Formula	Space group	Case	Method	Remark	Result	lab value
Ag9Li	Pmmm, orthorhombic	-	r2SCAN+SOC	-	volume per atom 17 A^3/atom	-
Lu3In3Se2S4	P1, triclinic	-	PET-OMAD-S (machine-learned potential)	-	isotropic shear modulus μ (Hill approximation) 17.47 GPa; isotropic Young's modulus in the Voigt–Reuss–Hill (VRH) scheme 45.17 GPa; Poisson's ratio (Hill) 0.292; polycrystalline longitudinal elastic wave velocity vl 3.011 km/s; isotropic aggregate VS 1.631 km/s; Debye temperature from elastic constants 187.0 K	-
dibarium silicate	P21/m, monoclinic	(100)-plane biaxial strain: -3.6%	MACE-MPA-0+D3(BJ) (machine-learned potential)	-	total energy per atom referenced to zero strain 13.04 meV/atom; direction-averaged in-plane stress σip (positive for tension) -3.292 GPa	-
SrCu2O3	Cmmm, orthorhombic	[001] axis strained uniaxially by +3%	r2SCAN	-	volume per atom 14 A^3/atom	-
Y2RuCo3	R-3m, rhombohedral	-	N12	-	volume per atom 15 A^3/atom	-
Cs4BiAsO5	Cm	-	PBEsol	without LO-TO splitting	highest-frequency Γ mode without LO–TO splitting 717 cm^-1	-
ordered Sn0.75Si0.25	Pmma, orthorhombic	-	GFN1-xTB (tight binding)	-	volume per atom 31 A^3/atom	-
Ag2SnBiTe4	Imma	Imma order with 62% unlike pairs	WC	-	DOS within ~0.4 eV of EF 0.421 states/eV per atom	-
α-tin(II) selenide	Pnma, orthorhombic	[001] axis strained uniaxially by +0.75%	vdW-DF-C09	-	computed smallest direct gap 0.961 eV	unstrained SnSe (orthorhombic (GeS-type, Pnma)): smallest direct gap = 1.07 eV (single crystal, 20 K, photoreflectance)
TiTaFeRh	F-43m, cubic	-	r2SCAN+rVV10	-	net spin moment 0.4 μ_B/atom	-
Ti5Fe4Au	P4/mmm, tetragonal	-	r2SCAN	-	DOS within ~0.2 eV of EF 0.439 states/eV per atom	-
C15 UIr2	-	-	PBEsol	-	volume per atom 17 A^3/atom	volume = 17.64 Å³/atom (diffraction)
SrAlGeH	P3m1, trigonal	(10-10)-plane biaxial strain: -1%	MS2	-	harmonic mean of the directional hole effective masses 1.132 mₑ; total energy per atom referenced to zero strain 1.542 meV/atom; direction-averaged in-plane stress σip (positive for tension) -1.130 GPa	-
RbKAg2Cl6	P-1, triclinic	at p = 4 GPa	r2SCAN	-	lattice constant a 3.836 Å; lattice parameter b 7.900 Å; c-axis lattice parameter 8.374 Å; density 3.841 g cm⁻³; mean distance to the closest neighbouring atom 2.500 Å; shortest center-to-vertex distance in the K coordination polyhedron 2.909 Å	-
TaTiPtAl3	P-3m1	P-3m1 order with 25% unlike pairs	PET-MAD-S 1.6 (machine-learned potential)	-	energy relative to the P63mc ordering -1.456 meV/atom	-
Ti5Pt4Al	P4/mmm, tetragonal	-	r2SCAN	-	volume per atom 16 A^3/atom	-